[PBE] CoPdRuSi₆ in I4mm, tetragonal, +3.6% biaxial strain in the (110) plane: D(E) averaged from about 0.2 eV below to about 0.2 eV above EF = 0.425 states/eV per atom, strain energy = 18.25 meV per atom, average in-plane stress (tensile positive) = 5.938 GPa
[revPBE] ordered Ru₂Ge₀.₅Si₀.₅ in P-6m2, hexagonal, at 6 GPa: D(E) averaged from about 0.2 eV below to about 0.2 eV above EF = 1.390 states/eV per atom
[MACE-MPA-0+D3(BJ) (machine-learned potential)] CsReS₄ in I4₁/amd, tetragonal: formation energy = -0.63 eV/atom
[MEAM (force field)] Fe₂MnNi₂ in I4mm, tetragonal, +1% uniaxial strain along [001]: V/N = 11.6 Å³/atom
[HSE06@PBE] ordered K₀.₅Li₀.₅NbO₃ in R3, rhombohedral: computed E_gap = 5.98 eV
[PBEsol] rock-salt GaAs in Fm-3m: density of states at the Fermi level = 0.571 states/eV per atom, Fermi-surface average of vF = 9.265 10⁵ m/s
[LDA] lithium tellurite in Cc, monoclinic, +1% biaxial strain in the (100) plane: V/N = 11.9 Å³/atom; vs lab value: unstrained Li2TeO3 (C2/m): volume 27.53 Å³/atom (diffraction)
[PBE] InBP2 in P-4m2: G_VRH = 54.85 GPa, modulus of elasticity (Hill average) = 137.4 GPa, single-crystal elastic constant C11 = 169.1 GPa, single-crystal elastic constant C12 = 32.48 GPa, single-crystal elastic constant C13 = 61.57 GPa
[PBEsol] CoO₂Zn in P3m1, trigonal, -1.2% biaxial strain in the (0001) plane: magnetization M = 0.73 Bohr magnetons per atom
[PBE+D3(BJ)] STaTe in R3m, rhombohedral: D(E) averaged from about 0.2 eV below to about 0.2 eV above EF = 0.964 states/eV per atom, Fermi-surface average of vF = 2.211 10⁵ m/s
[revTPSS] B₄Co₃LaO₁₂ in R32, rhombohedral: CBM effective mass = 1.91 m0
[PBE+D3(BJ)] Hf3ZrS4Se4 in P3m1, +2.4% biaxial strain in the (0001) plane, other dimensions held: ⟨dNN⟩ = 2.599 Å, shortest bond length from Hf to its first coordination sphere = 2.551 Å, maximum distance from Hf to its first-shell neighbors = 2.692 Å
[PBE] α-divanadium pentoxide, +0.5% biaxial strain in the (100) plane: CBM effective mass = 3.11 m0
[SCAN] Mo3Ag in Pm-3n: computed E_gap = 0.00 eV
[GW (G₀W₀@PBE)] cubic perovskite potassium metaniobate, +2.25% shear strain between [001] and [110]: computed minimum vertical band gap = 3.119 eV
[r²SCAN] AlIn₃N₆Sc₂ in C2/m, monoclinic: computed E_gap = 2.44 eV
[r²SCAN] ordered SrHf₀.₅Zr₀.₅O₃ in P2₁/c, monoclinic, +0.8% biaxial strain in the (001) plane: CBM effective mass = 0.67 m0
[SevenNet-0 (machine-learned potential)] TiSi2O6 in C222 (remark: without LO-TO splitting): top zone-centre optical mode = 1129 1/cm
[PBE+U] Co₂O₈P₂Pd in P2₁/c, monoclinic: V/N = 12.0 Å³/atom
[PBEsol] CuTi₂W₂ in Cm, monoclinic, -1% uniaxial strain along [010]: V/N = 15.1 Å³/atom
[MACE-MPA-0 (machine-learned potential)] ordered Sn₀.₅Ge₀.₂₅Si₀.₂₅ in Pm, monoclinic (remark: without LO-TO splitting): top zone-centre optical mode = 355 1/cm
[PBE+D3(BJ)] C₃GeSi₃Sn in P3m1, trigonal, +1.6% uniaxial strain along [11-20], other dimensions held: D(E) averaged from about 0.2 eV below to about 0.2 eV above EF = 0.113 states/eV per atom, strain energy = 2.625 meV per atom, σ_uniaxial (tensile > 0) = 3.796 GPa
[r²SCAN] NaNiTeO4 in Imma: magnetization M = 0.00 Bohr magnetons per atom
[PBEsol] Co₂NiSi₆ in I4/mmm, tetragonal: V/N = 12.6 Å³/atom
[r²SCAN] Ag₃In₄ in I4/mmm, tetragonal, +1.5% uniaxial strain along [001]: a-axis lattice constant = 3.332 Å, c = 27.72 Å, D_calc = 8.447 g/cc, ⟨dNN⟩ = 3.011 Å, shortest bond length from In to its first coordination sphere = 2.966 Å, maximum distance from In to its first-shell neighbors = 3.382 Å
[SevenNet-0 (machine-learned potential)] Co2ZrSi2 in I4/mmm: V/N = 13.6 Å³/atom
[rev-vdW-DF2] Mo₂S₈TiW in Pmm2, orthorhombic: D_calc = 5.224 g/cc, ⟨dNN⟩ = 2.409 Å, a-axis lattice constant = 3.194 Å, b = 12.15 Å, c = 5.569 Å, mean bond length between the S site and its 3 nearest neighbours = 2.416 Å
[PBEsol] ordered In₀.₅Ga₀.₂₅Al₀.₂₅N in P3m1, trigonal, at 6 GPa: computed minimum vertical band gap = 0.648 eV
[r²SCAN+rVV10] AlB₃N₃Sb in P3m1, trigonal (remark: doubtful: it includes the strain energy of another functional's geometry): formation energy = -0.58 eV/atom
[PBEsol] ordered MoS₁.₅Te₀.₅ in P3m1, trigonal, +0.75% uniaxial strain along [0001]: computed minimum vertical band gap = 0.999 eV
[LDA] K5LiSe3 in P-62m, at 2 GPa: V/N = 28.4 Å³/atom
[PBEsol] AlIn₂NSb₂ in I-4m2, tetragonal: D(E) averaged from about 0.2 eV below to about 0.2 eV above EF = 0.344 states/eV per atom